[PBEsol] YBiSe2 (space group No. 123): volume per atom = 25.9 A^3/atom
[MACE-MPA-0 (machine-learned potential)] ScNbO4 (space group No. 119): volume per atom = 13.7 A^3/atom
[r2SCAN] YPtBi (space group No. 216): volume per atom = 25.1 A^3/atom
[PBEsol] PtPdGeSi (space group No. 11): volume per atom = 15.3 A^3/atom
[SevenNet-0+D3(BJ) (machine-learned potential)] As2Se3 (space group P21/c): volume per atom = 23.4 A^3/atom; vs lab value: volume 25.93 Å³/atom (diffraction)
[PET-OMat-S (machine-learned potential)] Y2Pt2BiSb (space group No. 160): volume per atom = 24.8 A^3/atom
[PET-OMAD-S (machine-learned potential)] TaSTe (space group No. 216): volume per atom = 23.5 A^3/atom
[PBEsol] ordered InAs0.5P0.25Sb0.25 (space group No. 111): volume per atom = 29.0 A^3/atom
[SevenNet-0 (machine-learned potential)] Mg3Cd2O5 (space group R-3m): volume per atom = 11.3 A^3/atom
[MACE-MPA-0 (machine-learned potential)] tetragonal Na3SbS4 (space group No. 114): volume per atom = 24.2 A^3/atom; vs lab value: volume 23.39 Å³/atom (diffraction)
[SevenNet-l3i5 (machine-learned potential)] ordered Hg0.125Zn0.875Se0.125S0.875 (space group No. 6): volume per atom = 21.5 A^3/atom
[MACE-MPA-0 (machine-learned potential)] CsCl-type LiPb: volume per atom = 22.9 A^3/atom; vs lab value: volume 21.84 Å³/atom (diffraction)
[PET-OMAD-S (machine-learned potential)] RhPt (space group No. 123): volume per atom = 14.2 A^3/atom
[PET-OMat-S (machine-learned potential)] Zr2CS MAX phase (space group No. 194): volume per atom = 15.5 A^3/atom; vs lab value: volume 15.12 Å³/atom (diffraction)
[SevenNet-l3i5 (machine-learned potential)] NaBaBi (space group P-62m): volume per atom = 37.8 A^3/atom; vs lab value: volume 36.16 Å³/atom (diffraction)
[GFN1-xTB (tight binding)] SnSiGe2 (space group P-4m2): volume per atom = 25.2 A^3/atom